Simulation summary

Ge4 Ni1 Pd3 in Pm, biaxially strained by +2.4% in the (001) plane, cell otherwise fixed by DFT-PBEsol => average nearest-neighbor distance 2.464 angstrom, shortest Pd nearest-neighbour distance 2.445 angstrom, longest Pd bond length in the first coordination shell 2.998 angstrom
YGa2 in P6/mmm by DFT (LDA) => average volume per atom 19.7 A^3/atom [experiment: volume = 21.10 Å³/atom (diffraction)]
ordered W0.5Mo0.5Se2 in P-3m1, +3% equibiaxial strain in (0001) by rev-vdW-DF2 => average volume per atom 21.5 A^3/atom
ScGa2AlO6 in R3, -3% biaxial strain in the (0001) plane by CHGNet 0.3.0 (machine-learned potential) => strain energy per atom 22.59 meV per atom, mean in-plane stress σ∥ (positive = tensile) -12.24 GPa
Br1 Ga1 S1 in Pmmn by rev-vdW-DF2 => lowest q = 0 optical phonon frequency ν_opt (minus sign if imaginary) -51.64 cm⁻¹
Ga2 Ge2 Te5 in P-3m1 by rev-vdW-DF2 => average volume per atom 27.1 A^3/atom
Al5 Ni1 Ru1 in R3m by AM05 (remark: doubtful: it includes the strain energy of another functional's geometry) => ΔHf -0.22 eV/atom
iodine(V) oxide (I2O5) in P21/c, +3% equibiaxial strain in (010) by DFT-PBEsol => CBM effective mass 0.82 m_e